Lu2TlC [P63/mmc] / DFT (r2SCAN) / E_f: -0.6 eV atom⁻¹
monoclinic RbCrP2Se4S3 [C2] / r2SCAN+rVV10 / electron effective mass m*: 3.30 mₑ
TaV5Mo6 [Immm] / DFT (r2SCAN) / tantalum 5d density of states at the Fermi energy per eV per tantalum atom: 0.37 / vanadium 3d density of states at the Fermi energy per eV per vanadium atom: 0.59 / molybdenum 4d density of states at the Fermi energy per eV per molybdenum atom: 0.47
orthorhombic manganese iron germanide (Mn2FeGe3) [Cmmm] / DFT (r2SCAN) / density of states at the Fermi energy: 0.38 per eV per atom
triclinic C5H6N2O5 [P-1] / r2SCAN+rVV10 / mean atomic volume: 9 Å³/atom; vs measured: volume = 9.51 Å³/atom (298 K, diffraction)
trigonal silver neptunium titanium oxide (AgNpTiO6) [P-31c] / DFT (r2SCAN) / electric field gradient V_zz at O: -2.74 ×10²¹ V/m² / η_Q(O): 0.76 / unsigned quadrupole coupling constant (QCC) of O: 1.69 MHz / highest nuclear quadrupole resonance frequency of oxygen: 0.466 MHz
Gd6ZnSi2S14 [P3] / DFT (r2SCAN) / convex hull distance ΔE_hull: 0.0 meV atom⁻¹ / atomization energy per atom: 5.15 eV atom⁻¹ / calculated density: 5.16 g/cm3
orthorhombic intermetallic MnAl [Pnma] / DFT (r2SCAN) / density of states at the Fermi energy: 0.42 per eV per atom
trigonal SrDyIO6 [P-31c] / DFT (r2SCAN) (remark: 4f levels left out) / calculated direct gap E_g^dir: 3.46 eV / bandgap calculated with spin–orbit coupling (SOC): 3.35 eV / calculated minimum direct band gap with spin-orbit coupling: 3.44 eV
monoclinic intermetallic Au4AlSn5 [C2/m] / DFT (r2SCAN) / abs. cross section per particle volume (small sphere in water, 400–700 nm): 12 μm²/μm³ / abs. cross section per particle volume (small sphere in water, 700–1350 nm): 3.0 μm²/μm³
trigonal intermetallic Sc2Rh3Zn [P-3m1] / DFT (r2SCAN) / plasma frequency: 4.63 eV / Fermi velocity v_F (rms): 7.29 ×10⁵ m/s / product of electrical resistivity ρ and carrier mean free path λ: 17.7 ×10⁻¹⁶ Ω m² / lowest free-carrier plasma energy: 4.46 eV / maximum plasma frequency: 4.72 eV / figure of merit ρλ along the optimal transport axis: 17.2 ×10⁻¹⁶ Ω m²
tetragonal magnesium tin telluride (MgSn3Te4) [P4/mmm] / r2SCAN+rVV10 / density of states at the Fermi energy: 0.008 per eV per atom
orthorhombic intermetallic Zr2Zn2Ga [Cmmm] / DFT (r2SCAN) / reflectivity at 450 nm: 49 % / reflectivity at 550 nm: 48 % / reflectivity at 633 nm: 51 % / reflectivity at 650 nm: 51 %
monoclinic intermetallic Mg6Ga5 [C2/m] / DFT (r2SCAN) / average QTAIM charge of Mg: 1.32 e / average QTAIM charge of Ga: -1.59 e
Sr4La2Bi3O2 [I4/mmm] / r2SCAN+rVV10 / E_f: -1.9 eV atom⁻¹
rhombohedral La8GeSe4S3 [R-3m] / r2SCAN+rVV10 / reflectivity at 450 nm: 21 % / reflectivity at 550 nm: 22 % / reflectivity at 633 nm: 25 % / reflectivity at 650 nm: 27 %